First-principles data

formula & space group & system & method & remark & result & observed \\
\hline
L12 ScPt3 & Pm-3m & - & PBE & - & density of states N(E) averaged over approximately E$_{F}$ ± 0.2 eV 0.718 states/eV per atom; avg. Fermi velocity v$_{F}$ 3.797 10⁵ m/s; isotropic shear modulus μ (Hill approximation) 92.87 GPa; Young's modulus (Voigt–Reuss–Hill average) 241.0 GPa; c$_{11}$ 289.0 GPa; c$_{12}$ 153.1 GPa & - \\
VWN$_{2}$ & Pmm2 & uniaxially strained by -2.4% along [001] & LAK & - & density of states N(E) averaged over approximately E$_{F}$ ± 0.2 eV 0.476 states/eV per atom; avg. Fermi velocity v$_{F}$ 4.037 10⁵ m/s; strain energy per atom 11.14 meV/atom; uniaxial stress (+ tensile, − compressive) -15.23 GPa & - \\
Si$_{5}$C$_{3}$Ge$_{2}$ & P3m1 & - & LDA & - & density of states N(E) averaged over approximately E$_{F}$ ± 0.2 eV 0.222 states/eV per atom & - \\
ordered InP$_{0.75}$As$_{0.25}$ & R-3m & (10-10) plane strained biaxially by -2.4% & WC & - & density of states N(E) averaged over approximately E$_{F}$ ± 0.2 eV 0.477 states/eV per atom & - \\
CsCl-type NdCd & - & (110) plane strained biaxially by +1% & PBEsol & - & density of states N(E) averaged over approximately E$_{F}$ ± 0.2 eV 4.186 states/eV per atom; avg. Fermi velocity v$_{F}$ 0.931 10⁵ m/s; spin polarization near the Fermi level 86.14 %; largest on-site spin moment 3.255 μ_B; strain energy per atom 1.337 meV/atom; mean in-plane stress (negative in compression) 0.888 GPa & - \\
TaWCu$_{6}$ & P-6m2 & - & WC & - & density of states N(E) averaged over approximately E$_{F}$ ± 0.2 eV 0.764 states/eV per atom & - \\
AgAlO$_{2}$ & P4/mmm & at the lattice parameters of AgGaO$_{2}$ & r2SCAN & doubtful & density of states N(E) averaged over approximately E$_{F}$ ± 0.2 eV 0.094 states/eV per atom & - \\
NiW & R-3m & - & PBE & - & density of states N(E) averaged over approximately E$_{F}$ ± 0.2 eV 1.076 states/eV per atom; avg. Fermi velocity v$_{F}$ 4.317 10⁵ m/s; c$_{11}$ 299.4 GPa; c$_{12}$ 328.6 GPa; c$_{13}$ 136.5 GPa; c$_{33}$ 436.7 GPa & - \\
TiCoGa$_{5}$ & P4/mmm & - & PBE & - & density of states N(E) averaged over approximately E$_{F}$ ± 0.2 eV 0.440 states/eV per atom & - \\
ordered Ta$_{0.5}$Nb$_{0.5}$C & P-6m2 & uniaxially strained by +3% along [11-20] & PBE & - & density of states N(E) averaged over approximately E$_{F}$ ± 0.2 eV 0.441 states/eV per atom; avg. Fermi velocity v$_{F}$ 5.986 10⁵ m/s; uniaxial stress (+ tensile, − compressive) 2.817 GPa & - \\
hexagonal Pd2Ge & P-62m & +4.5% biaxial strain in the (10-10) plane & WC & - & density of states N(E) averaged over approximately E$_{F}$ ± 0.2 eV 0.242 states/eV per atom & - \\
Nd$_{2}$NiO$_{4}$ & I4/mmm & - & LAK & doubtful: the run may have ended in a false, metastable or unconverged electronic or spin state & density of states N(E) averaged over approximately E$_{F}$ ± 0.2 eV 1.202 states/eV per atom; spin polarization near the Fermi level 98.52 %; largest on-site spin moment 2.644 μ_B & Nd2NiO4 (P42/ncm): ordered moment 3.2 μB (for Nd, at 1.5 K, by neutron diffraction, on a polycrystal) \\
CdCoO$_{2}$ & R-3m & (0001) plane strained biaxially by +2.4% & PBEsol & doubtful: the average over energy may be far from the value at the Fermi level itself, and can even change the other way & density of states N(E) averaged over approximately E$_{F}$ ± 0.2 eV 1.098 states/eV per atom & - \\
fcc Ni & - & - & LDA & - & density of states N(E) averaged over approximately E$_{F}$ ± 0.2 eV 1.683 states/eV per atom; avg. Fermi velocity v$_{F}$ 2.818 10⁵ m/s; spin polarization near the Fermi level -78.92 %; largest on-site spin moment 0.630 μ_B & ordered moment 0.6 μB (fcc, for Ni, 0 K, neutron diffraction) \\
YHfRu2 & P4/mmm & -2.4% biaxial strain in the (001) plane & rVV10 & - & density of states N(E) averaged over approximately E$_{F}$ ± 0.2 eV 0.402 states/eV per atom; avg. Fermi velocity v$_{F}$ 6.976 10⁵ m/s & - \\
Y2PCl3 & P4/mmm & -4.5% biaxial strain in the (100) plane, other dimensions held & PBEsol & - & density of states N(E) averaged over approximately E$_{F}$ ± 0.2 eV 0.216 states/eV per atom; strain energy per atom 70.34 meV/atom; mean in-plane stress (negative in compression) -10.44 GPa & - \\
PtBi & P6$_{3}$/mmc & at the lattice parameters of PtSn & WC & - & density of states N(E) averaged over approximately E$_{F}$ ± 0.2 eV 0.421 states/eV per atom; avg. Fermi velocity v$_{F}$ 8.865 10⁵ m/s & - \\
Sn$_{2}$GePb & Pmm2 & - & PBEsol & - & density of states N(E) averaged over approximately E$_{F}$ ± 0.2 eV 0.146 states/eV per atom & - \\
TaMoS$_{2}$Te$_{2}$ & P-6m2 & - & rev-vdW-DF2 & - & density of states N(E) averaged over approximately E$_{F}$ ± 0.2 eV 0.724 states/eV per atom & - \\
VFeNiGe & F-43m & - & optB86b-vdW & - & density of states N(E) averaged over approximately E$_{F}$ ± 0.2 eV 1.132 states/eV per atom; avg. Fermi velocity v$_{F}$ 1.783 10⁵ m/s; spin polarization near the Fermi level -42.33 %; largest on-site spin moment 1.273 μ_B & - \\
LaYCuS$_{4}$ & I4mm & under 5 GPa pressure & PBEsol & - & density of states N(E) averaged over approximately E$_{F}$ ± 0.2 eV 0.154 states/eV per atom & - \\
GaSb & P4/mmm & - & SCAN & - & density of states N(E) averaged over approximately E$_{F}$ ± 0.2 eV 0.524 states/eV per atom & - \\
rammelsbergite (NiAs$_{2}$) & - & - & PBE & - & density of states N(E) averaged over approximately E$_{F}$ ± 0.2 eV 0.422 states/eV per atom & - \\
HfCoSi & F-43m & under biaxial strain of -2.25% in the (110) plane, other dimensions fixed & LDA & - & density of states N(E) averaged over approximately E$_{F}$ ± 0.2 eV 1.692 states/eV per atom; avg. Fermi velocity v$_{F}$ 1.624 10⁵ m/s; spin polarization near the Fermi level -8.98 %; largest on-site spin moment 0.238 μ_B & - \\
IrNiCu & P3m1 & - & r2SCAN & - & density of states N(E) averaged over approximately E$_{F}$ ± 0.2 eV 0.781 states/eV per atom; avg. Fermi velocity v$_{F}$ 3.888 10⁵ m/s; spin polarization near the Fermi level -8.89 %; largest on-site spin moment 0.764 μ_B & - \\
PtCo2Ni & P3m1 & -2.4% uniaxial strain along [1-100], other dimensions held & PBE & - & density of states N(E) averaged over approximately E$_{F}$ ± 0.2 eV 0.837 states/eV per atom; avg. Fermi velocity v$_{F}$ 3.702 10⁵ m/s; spin polarization near the Fermi level -59.05 %; largest on-site spin moment 1.791 μ_B & - \\
TaPt$_{3}$ & Pmmn & (001) plane strained biaxially by -1% & PBEsol & - & density of states N(E) averaged over approximately E$_{F}$ ± 0.2 eV 0.554 states/eV per atom; strain energy per atom 4.915 meV/atom; mean in-plane stress (negative in compression) -5.121 GPa & - \\
HfSe$_{2}$ & P-3m1 & at the lattice parameters of HfS$_{2}$ & PBE+D3(BJ) & - & density of states N(E) averaged over approximately E$_{F}$ ± 0.2 eV 0.117 states/eV per atom; isotropic shear modulus μ (Hill approximation) 44.29 GPa; Young's modulus (Voigt–Reuss–Hill average) 109.6 GPa; c$_{11}$ 145.7 GPa; c$_{12}$ 34.74 GPa; c$_{13}$ 34.83 GPa & - \\
CdTaO$_{3}$ & Pm-3m & - & PBEsol & - & density of states N(E) averaged over approximately E$_{F}$ ± 0.2 eV 0.373 states/eV per atom & - \\
MgTe$_{2}$ & P6$_{3}$/mmc & - & r2SCAN & - & density of states N(E) averaged over approximately E$_{F}$ ± 0.2 eV 0.143 states/eV per atom & - \\
LaIr$_{5}$ & P6/mmm & - & PBEsol & - & density of states N(E) averaged over approximately E$_{F}$ ± 0.2 eV 1.259 states/eV per atom & - \\
Rb2WTlF6 & Fm-3m & - & r2SCAN & - & density of states N(E) averaged over approximately E$_{F}$ ± 0.2 eV 1.625 states/eV per atom & - \\